First-principles data

compound & symmetry & case & measured & method & remark & result \\
\hline
Na$_{2}$S (disodium sulfide) & Pnma, #62 & cadmium on the sodium site (3-fold site), 1 out of 16 & - & revPBE & doubtful & net μ$_{spin}$ per cell 0.925 Bohr magnetons \\
ordered Ge$_{0.5}$Si$_{0.5}$O$_{2}$ & Cmmm, #65 & - & - & HSE06+D3(BJ) & - & calculated width of the largest electronic gap close to E$_{F}$ 4.945 eV; calculated energy gap between occupied and unoccupied states 4.945 eV \\
Ca2PI & R-3m & (11-20) surface, 12.9 Å film & - & AM05 & - & electron affinity χ 1.83 eV \\
HfVB2 & Pmn21 & (100) surface, 9.2 Å film & - & PBEsol & - & surface energy γ 3.41 J/m² \\
hexagonal Na3P & P63/mmc & (0001) surface, 8.8 Å film & - & HSE06@PBE & doubtful: the k-mesh, or the interpolation on it, may be too coarse & calculated band gap E$_{g}$ 1.11 eV \\
Pt$_{3}$Ag$_{2}$(001) surface & C2/m, #12 & 9.0 Å thick & - & PBEsol & - & N(E) within ~0.2 eV of E$_{F}$ 0.869 states/eV per atom \\
LaRhSi$_{3}$(100) surface & I4mm, #107 & 8.6 Å thick & - & PBE & - & N(E) within ~0.2 eV of E$_{F}$ 0.466 states/eV per atom \\
IrPtSi$_{2}$ & P2$_{1}$/m, #11 & - & - & PW91 & - & N(E) within ~0.4 eV of E$_{F}$ 0.162 states/eV per atom \\
tetragonal scheelite bismuth orthovanadate & - & - & BiVO4 (Pbcn): volume 13.46 Å³/atom (diffraction) & PBEsol & - & volume per atom 12.6 Å³ per atom \\
L11 CoPt & R-3m & - & CoPt (P4/mmm): volume 13.34 Å³/atom (diffraction) & PBE & - & volume per atom 13.6 Å³ per atom \\
LaAl$_{2}$Ge$_{2}$ & P$\bar{3}$m1, #164 & barium on the lanthanum site, 1 out of 6 & - & r2SCAN+rVV10 & - & N(E) within ~0.4 eV of E$_{F}$ 0.315 states/eV per atom \\
K$_{3}$TlCl$_{4}$ & Pm$\bar{3}$m, #221 & - & - & PBE & - & density 2.909 g/cm³; mean nearest-neighbour (NN) spacing 3.210 Å; lattice parameter a 6.420 Å; avg. distance from K to its 6 NNs 3.210 Å; avg. distance from Tl to its 6 NNs 3.210 Å \\
TaPt$_{3}$S$_{2}$Se$_{6}$ & Pm, #6 & antimony on the sulfur site (next to 2 Pt and 1 Ta), 1 out of 6 & - & PBE+D3(BJ) & - & N(E) within ~0.4 eV of E$_{F}$ 0.265 states/eV per atom \\
B1 hafnium(IV) carbide(001) surface & - & 9.3 Å thick & HfC (Fm-3m): work function 3.47 eV (298 K) & PBE & - & vacuum work function 3.93 eV \\
ordered Ge$_{0.25}$Si$_{0.75}$ & R3m, #160 & - & - & PBEsol & - & calculated width of the largest electronic gap close to E$_{F}$ 0.475 eV; calculated energy gap between occupied and unoccupied states 0.475 eV \\
LuS & - & (001) film, about 11 Å thick, with Zr for the outermost Lu & - & PBEsol & - & N(E) within ~0.2 eV of E$_{F}$ 0.535 states/eV per atom \\
ordered Sn$_{0.75}$Ge$_{0.25}$S$_{0.25}$Se$_{1.75}$ & Pm, #6 & two-dimensional (2D) nanosheet, 1-layer & - & PBE0@PBE & doubtful & electron affinity χ 4.93 eV \\
Si2CGe & Cm & (010) surface, 5.2 Å film & - & PBEsol & - & vacuum work function 4.65 eV \\
WMo & - & (010) film, about 9 Å thick ({110} on the underlying cubic axes) & - & SCAN & - & N(E) within ~0.2 eV of E$_{F}$ 0.771 states/eV per atom \\
orthorhombic barium titanium oxide & - & neutral hydrogen interstitial, 30-site supercell, all Δμ = 0 relative to the elemental phases & - & r2SCAN & doubtful: it includes the strain energy of another functional's geometry & formation energy 1.28 eV \\
Ba$_{3}$Ti$_{2}$SnO$_{9}$ & Cmmm, #65 & - & - & SevenNet-0 (machine-learned potential) & - & volume per atom 13.6 Å³ per atom \\
WMo$_{2}$Si$_{6}$(001) surface & C222, #21 & 19.7 Å thick & - & PBE & - & vacuum work function 4.19 eV \\
beta-trisilicon tetranitride(0001) surface & - & 5.9 Å thick & bulk Si3N4 (amorphous): band gap 5.0 eV (stoichiometric) & LDA & - & calculated band gap E$_{g}$ 2.27 eV \\
HfZr$_{2}$N$_{3}$(10$\bar{1}$0) surface & P$\bar{3}$m1, #164 & 5.5 Å thick & - & PBE & doubtful: it includes the strain energy of another functional's geometry & surface energy γ 2.63 J/m² \\